With PBEsol, we obtain for Mn6Fe3Co2Ni in Cm a volume of 10.1 Å³ per atom.
With PBEsol, we obtain for Ti6InGaSe in F-43m a volume of 17.8 Å³ per atom.
With r²SCAN, we obtain for GaNbO4 (gallium niobate) in P2/c a volume of 10.6 Å³ per atom. When GaNbO4 (C2) is measured, the volume is 12.59 Å³/atom (diffraction).
With PBEsol, we obtain for CaC2-type gadolinium dicarbide a volume of 14.0 Å³ per atom.